Formula, Symmetry, System, Method, Remark, Result, expt.
NaLiNb2Te4, No. 164, -, GGA-PBEsol, -, hole effective mass (harmonic mean over directions) 0.907 mₑ; G_Hill 33.19 GPa; Hill-averaged Young's modulus 82.44 GPa; elastic stiffness c11 107.5 GPa; elastic stiffness c12 28.49 GPa, -
C7H10O5, No. 4, at 0.5 GPa, mTASK, -, computed minimum direct band gap 6.293 eV, -
RuCoPbO6, No. 149, -1.5% uniaxial strain along [0001], PBEsol+DMFT, -, largest screened d-shell local moment in the paramagnetic phase 1.279 μB; largest equal-time local magnetic moment of any d shell 2.036 μB, -
CrRu2Pt6, No. 12, on the lattice of CrRu2Rh6, r2SCAN+rVV10, -, DOS near EF (about ±0.2 eV) 1.056 states/eV per atom, -
Zn2SiTe4, No. 121, -, GGA-PBEsol, -, Debye characteristic temperature from elastic data 200.3 K, -
CrZn12, No. 204, on the lattice of CrAl12, r²SCAN, -, net magnetic moment μ 0.28 μB per atom, -
PdAu2, C2/m, -2.4% uniaxial strain along [010], EAM (force field), -, V/N 16.2 Å³ per atom, -
Au3Cu2, No. 166, -, GGA-PBEsol, -, formation energy per atom 0.01 eV per atom, -
Ta4TiCrFe2, P4/mmm, -, rMS-RPBEl, -, DOS near EF (about ±0.2 eV) 0.551 states/eV per atom; DOS spin polarization near EF 17.89 %; highest spin moment of any atom 0.970 μB, -
V5CoSi2, No. 115, +2.4% uniaxial strain along [110], r²SCAN, -, cell parameter a 4.648 Å; c lattice constant 4.616 Å; calculated density 6.161 g/cc; nearest-neighbor distance averaged over all atoms 2.380 Å; d_min(Si–first shell) 2.573 Å; maximum distance from Si to its first-shell neighbors 2.622 Å, -
BaAlBO3F2, No. 176, -, r²SCAN, -, computed E_gap 7.24 eV, BaAlBO3F2 (P-62c): optical gap = 7.52 eV (UV absorption edge)
ZrSnPtSe6, No. 156, "+3% biaxial strain in the (0001) plane, other dimensions held", r2SCAN+D3(BJ), -, computed minimum direct band gap 0.953 eV, -
Re3S3Se2Te, No. 8, -, r2SCAN+D3(BJ), -, formation energy per atom -0.29 eV per atom, -
Ag2HfSO6, Fm-3m, -, r²SCAN, -, average electron effective mass 0.33 mₑ, -
Li3MoO3H3, No. 146, -, vdW-DF, -, bulk modulus 43 GPa, -
Cu3Si (tricopper silicide), No. 225, -, r²SCAN, -, V/N 11.7 Å³ per atom, -
Fe2Pt3Co2, No. 12, -, GGA-PBEsol, -, net magnetic moment μ 1.45 μB per atom, -
PdNiSi, P4/nmm, on the lattice of PdNiGe, DFT-LDA, -, DOS near EF (about ±0.2 eV) 0.151 states/eV per atom, -
Ru2As2TeSe, P-1, at 4 GPa, HSE, -, computed minimum direct band gap 1.689 eV, -
LaRhNiSnSb, P4/nmm, -, PET-OMat-S (machine-learned potential), -, G_Hill 41.68 GPa; Hill-averaged Young's modulus 110.2 GPa; elastic stiffness c11 155.0 GPa; elastic stiffness c12 56.82 GPa; elastic stiffness c13 92.09 GPa; elastic stiffness c33 141.0 GPa, -
Be2SnPbSb4, I-4, -, HSE, doubtful: it includes the strain energy of another functional's geometry, formation energy per atom 0.01 eV per atom, -
W3Ni, No. 223, -, GGA-PBEsol, -, DOS near EF (about ±0.2 eV) 1.035 states/eV per atom, -
FePd4Co4, No. 12, -, GGA-PBEsol, -, DOS near EF (about ±0.2 eV) 0.873 states/eV per atom; DOS spin polarization near EF -69.73 %; highest spin moment of any atom 3.059 μB, -
Ca6HfS8, Fm-3m, -3% uniaxial strain along [111], r²SCAN, -, V/N 23.8 Å³ per atom, -
Pb4SSeTe2, No. 74, +4.5% shear strain between [010] and [001], GGA-PBEsol, -, elastic strain energy 3.111 meV per atom; shear stress 0.735 GPa, -
Hf6NO, No. 143, -, GGA-PBEsol, -, formation energy per atom -1.22 eV per atom, -
C12H14MnN4O14, No. 2, at 1.5 GPa, rVV10, doubtful; without LO-TO splitting, highest-frequency Γ mode without LO–TO splitting 3545 1/cm, -
CaPbGe2O6, No. 225, -, r²SCAN, -, ν (Hill average) 0.235; longitudinal acoustic velocity (polycrystalline average) 7.075 km/s; polycrystalline transverse sound velocity 4.162 km/s; Debye characteristic temperature from elastic data 618.8 K, -
Al3NiPt, No. 156, -, GGA-PBEsol, without LO-TO splitting, highest-frequency Γ mode without LO–TO splitting 383 1/cm, -
TlAlPo2, I4/mcm, +3% biaxial strain in the (001) plane, PET-MAD-S 1.6 (machine-learned potential), -, elastic strain energy 7.077 meV per atom; direction-averaged in-plane stress σip (positive for tension) 1.069 GPa, -
Cd4ZnSTe4, No. 160, -, DFT-LDA, -, V/N 30.4 Å³ per atom, -
TiZr2C2, No. 71, +3% biaxial strain in the (001) plane, WC, -, DOS near EF (about ±0.2 eV) 0.532 states/eV per atom, -